{"compound": "fergusonite lanthanum niobate", "space_group": "C2/c, monoclinic", "system": "Lu-for-Nb substitution (Lu_Nb), 1/4 substitution", "method": "HSE06", "computed maximum gap around the Fermi energy [eV]": 3.296, "computed electronic gap between occupied and empty levels [eV]": 1.729, "M_tot per cell [μB]": 2, "largest local magnetic moment (spin contribution) [μB]": 0.816, "measured": "undoped LaNbO4 (monoclinic fergusonite, C2/c): band gap = 4.35 eV (powder, UV-vis diffuse reflectance)"}
{"compound": "SrHfO3", "space_group": "Pnma", "system": "Mg substituting for Hf, 1 in 8", "method": "r²SCAN+rVV10", "substitutional energy [eV]": 8.38}
{"compound": "Ni3V2O8", "space_group": "Cmce", "system": "Zn substituting for V, 1 in 4", "method": "PBEsol+DMFT", "largest screened d-shell local moment in the paramagnetic phase [μB]": 1.797, "maximum equal-time d-shell moment [μB]": 1.859}
{"compound": "Cs2WO2F4(010) surface", "space_group": "C2/m, monoclinic", "system": "12.3 Å thin film", "method": "r2SCAN", "electron affinity χ [eV]": 3.20}
{"compound": "Mg2Al2Se5", "space_group": "P-3m1, trigonal", "method": "r²SCAN+D3(BJ)", "computed maximum gap around the Fermi energy [eV]": 1.893, "computed electronic gap between occupied and empty levels [eV]": 1.893}
{"compound": "Ca2H3Br", "space_group": "P-3m1, trigonal", "method": "PBEsol", "V/N [Å3/atom]": 14.4}
{"compound": "Hf3SiN", "space_group": "Cmcm, orthorhombic", "method": "PBEsol", "lowest optical phonon frequency at Γ (imaginary shown as negative) [cm^-1]": 98.43}
{"compound": "BaIrAlO6", "space_group": "P312, trigonal", "system": "neutral Ar at an interstitial site (Ar_i), 54-atom supercell, elemental reference states", "method": "PET-OMat-S (machine-learned potential)", "E_form [eV]": 2.09}
{"compound": "Co4NiAl5(110) surface", "space_group": "P4/mmm, tetragonal", "system": "8.0 Å thin film", "method": "r2SCAN", "electron work function [eV]": 4.89}
{"compound": "Y3RhAlIn2Ge2", "space_group": "Ama2, orthorhombic", "method": "r2SCAN", "formation energy from the elements [eV/atom]": -0.88}
{"compound": "Y2Pt3AuGa4", "space_group": "P-4m2", "system": "neutral Pt vacancy (5-fold site), 30-atom cell, from the pure elements", "method": "AM05", "remark": "doubtful: it includes the strain energy of another functional's geometry", "E_form [eV]": 2.03}
{"compound": "Mg3ZrIr4", "space_group": "P4/mmm", "system": "neutral Zr vacancy, 32-atom cell", "method": "vdW-DF", "electronic density of states near the Fermi level (within about 0.4 eV) [states/eV per atom]": 0.554}
{"compound": "Pr2SOTe", "space_group": "F222, orthorhombic", "method": "SevenNet-l3i5 (machine-learned potential)", "ΔH_mix relative to Pr2O2Te (I4/mmm) and Pr2S2Te (I4/mmm) [meV/atom]": 200.4}
{"compound": "Zr3NbAl12", "space_group": "P4mm, tetragonal", "system": "Zn-for-Al substitution (Zn_Al) (site 2 of 8), 1/24 substitution", "method": "PBEsol", "electronic density of states near the Fermi level (within about 0.4 eV) [states/eV per atom]": 0.296}
{"compound": "ZrSn3S6Se2", "space_group": "P3m1, trigonal", "system": "Sb-for-Se substitution (Sb_Se) (next to 3 Zr), 1/6 substitution", "method": "r²SCAN+D3(BJ)", "unit-cell parameter a [Å]": 3.691, "unit-cell edge length c [Å]": 24.34, "average nearest-neighbor distance at the 3-coordinate dopant site [Å]": 2.960, "relative change in volume per atom [%]": 0.611}
{"compound": "BaMg6Al2", "space_group": "P4/mmm, tetragonal", "system": "Sn-for-Mg substitution (Sn_Mg) (12-fold site), 1/48 substitution", "method": "r²SCAN+SOC", "electronic density of states near the Fermi level (within about 0.4 eV) [states/eV per atom]": 0.400}
{"compound": "TiNiSi", "space_group": "P-62m, hexagonal", "system": "Ga-for-Si substitution (Ga_Si) (next to 3 Ni and 6 Ti), 1/9 substitution", "method": "r2SCAN", "electronic density of states near the Fermi level (within about 0.4 eV) [states/eV per atom]": 0.624}
{"compound": "Pd2ZnIn(110) surface", "space_group": "Fm-3m, cubic", "system": "6.7 Å thin film", "method": "r2SCAN", "computed energy gap [eV]": 0.00}
{"compound": "Mg5Rh6Cu", "space_group": "C2/m, monoclinic", "method": "HSE03", "electronic density of states near the Fermi level (within about 0.4 eV) [states/eV per atom]": 0.530}
{"compound": "Sc3HfCu2", "space_group": "P4/mmm", "system": "(110) surface, 9.0 Å film", "method": "PBEsol", "surface energy σ [J m⁻²]": 1.44}
{"compound": "RhPtGe2(100) surface", "space_group": "Pmn21, orthorhombic", "system": "9.1 Å thin film", "method": "mBEEF", "remark": "doubtful: it includes the strain energy of another functional's geometry", "surface energy σ [J m⁻²]": 1.60}
{"compound": "RuCo5Al6", "space_group": "C2/m, monoclinic", "method": "r2SCAN", "unit-cell parameter a [Å]": 4.034, "b-axis length [Å]": 12.11, "unit-cell edge length c [Å]": 5.715}
{"compound": "Ca2PtAl3", "space_group": "P63/mmc, hexagonal", "system": "neutral Ca vacancy (V_Ca), 36-atom supercell, elemental reference states", "method": "HSE06", "remark": "doubtful: it includes the strain energy of another functional's geometry", "E_form [eV]": 2.01}
{"compound": "Hf3ZrNb2N6", "space_group": "P-6m2", "system": "neutral Nb-on-Hf antisite (site 2 of 2), 48-atom cell, from the pure elements", "method": "r2SCAN", "E_form [eV]": 1.29}
{"compound": "NaCl-type neptunium monophosphide", "method": "PBEsol", "unit-cell parameter a [Å]": 5.522, "measured": "a = 5.615 Å (300 K)"}
{"compound": "CoPt2Pd2", "space_group": "I4/mmm, tetragonal", "method": "PET-OMat-S (machine-learned potential)", "single-crystal elastic constant C44 [GPa]": 83.86, "ν (Hill average)": 0.328, "v_L (polycrystal) [km/s]": 4.291, "transverse elastic wave velocity in the polycrystal [km/s]": 2.171, "Debye characteristic temperature from elastic data [K]": 296.4}
{"compound": "2H-niobium diselenide", "space_group": "P63/mmc, hexagonal", "system": "Ga-for-Nb substitution (Ga_Nb), 1/8 substitution", "method": "v2-sregTM", "electronic density of states near the Fermi level (within about 0.4 eV) [states/eV per atom]": 0.496}
{"compound": "CaZn", "space_group": "Cmcm, orthorhombic", "system": "neutral Ca interstitial (Ca_i), supercell size: 24 atoms", "method": "LDA", "electronic density of states near the Fermi level (within about 0.4 eV) [states/eV per atom]": 0.757}
{"compound": "VZn3Pt5", "space_group": "Imm2, orthorhombic", "method": "vdW-DF2", "remark": "doubtful: it includes the strain energy of another functional's geometry", "ΔH_mix relative to VZn8 (I4/mmm) and VPt8 (I4/mmm) [meV/atom]": -253.8}
{"compound": "Rb3KS2", "space_group": "P-4m2, tetragonal", "system": "P-for-S substitution (P_S), 1/8 substitution", "method": "r²SCAN+D4", "M_tot per cell [μB]": 1, "largest local magnetic moment (spin contribution) [μB]": 0.742}
{"compound": "InAl3P3Sb", "space_group": "R3m", "system": "Zn substituting for Al (next to 4 P), 1 in 12", "method": "r2SCAN", "remark": "doubtful: the moment doesn't fit the electron count, so bands are partly filled on this k-mesh", "M_tot per cell [μB]": 0.556, "largest local magnetic moment (spin contribution) [μB]": 0.068}
{"compound": "TaPt3Se8", "space_group": "P-3m1, trigonal", "system": "neutral Se vacancy (V_Se) (site 2 of 4), 36-atom supercell, elemental reference states", "method": "r²SCAN+D3(BJ)", "E_form [eV]": 2.00}